Computed values

CoNiAl2 (P2_1), under an applied pressure of 3 GPa; PET-OMat-S (machine-learned potential); volume 12.0 Å³/atom
AlScInN3 (Imm2); PBEsol; calculated bandgap 1.85 eV
naquite (FeSi); PBEsol; bulk modulus B 240 GPa [measured: bulk modulus = 184.7 GPa (B20, powder, 300 K, X-ray diffraction in diamond anvil cell)]
LiPSe2 (Cm); LDA; ΔEf -0.53 eV per atom
CdZnO2 (P3m1), +2.25% biaxial strain in the (0001) plane, other dimensions held; LDA (remark: without LO-TO splitting); top zone-centre optical mode 541 1/cm
SnGe3 (P63mc), +1% biaxial strain in the (0001) plane, other dimensions held; PBEsol; softest optical mode frequency at q = 0 (negative if unstable) 38.02 1/cm
PtNiGe2 (Pmn2_1), (001) in-plane biaxial strain of -0.5%; PBEsol; density of states within about 0.2 eV of the Fermi energy 0.333 states/eV per atom; E(ε) − E(0) 0.589 meV/atom; mean in-plane stress (negative in compression) -1.059 GPa
In2GaAs2Sb (Cm), (100) in-plane biaxial strain of +1.6%; r2SCAN; volume 29.2 Å³/atom
GeHf2N4 (P2_1/m); PBE; volume 15.1 Å³/atom
Li2VNbS6 (R3); SevenNet-l3i5 (machine-learned potential) (remark: without LO-TO splitting); top zone-centre optical mode 450 1/cm
YInN2 (R-3m); PBE; static dielectric constant κ 40.7
HgMnS2 (Cm), lattice parameters set to CdMnS2 values; PBE; calculated bandgap 0.58 eV
Sn4SSe2Te (Pmm2); WC; ΔEf -0.44 eV per atom
Si3Sn (P-4m2), -1.6% biaxial strain in the (001) plane; LDA; E(ε) − E(0) 5.051 meV/atom; mean in-plane stress (negative in compression) -2.270 GPa
InAl3P4 (R3m); GW (G₀W₀@PBE); calculated smallest direct gap 2.671 eV
WSnS3Te (P3m1); PBE+D3(BJ); mass density 6.928 g/cc; average nearest-neighbor distance 2.560 Å; a-axis lattice constant 3.453 Å; c 12.22 Å; average nearest-neighbor distance at the 6-coordinate Sn site 2.577 Å
wurtzite AlP (P63mc); GW (G₀W₀@PBE); calculated smallest direct gap 3.290 eV [measured: AlP (F-43m): smallest direct gap = 3.6 eV (298 K)]
InAlSb2 (P-4m2), +2.4% [001] uniaxial strain; PBE+D4; hole effective mass (harmonic mean over directions) 0.074 m_e; E(ε) − E(0) 2.512 meV/atom; uniaxial tensile stress (negative in compression) 1.083 GPa
Hf3Zr4C2N5 (I4mm); PET-MAD-S 1.6 (machine-learned potential); elastic stiffness c44 109.7 GPa; Poisson's ratio (Hill) 0.226; polycrystalline longitudinal elastic wave velocity vl 6.426 km s⁻¹; transverse sound velocity vt of the polycrystalline aggregate 3.825 km s⁻¹; Debye temperature from elastic constants 547.7 K
ReO3-type WO3; PET-OMAD-S (machine-learned potential) (remark: without LO-TO splitting); top zone-centre optical mode 582 1/cm
MoFeIr2B2 (Pmn21), +2% biaxial strain in the (010) plane; RPBE; magnetic moment per atom 0.36 μB per atom
CdAuP3 (C2/m); SevenNet-0 (machine-learned potential); volume 20.5 Å³/atom
LaBiAl2O6 (R3); PBEsol; hole effective mass (harmonic mean over directions) 2.442 m_e
Zr2TiMoS8 (P2/m), -1% uniaxial strain along [100]; rev-vdW-DF2; first-shell Mo bond distance (max.) 2.462 Å; mean lateral strain ε_lat 0.188 %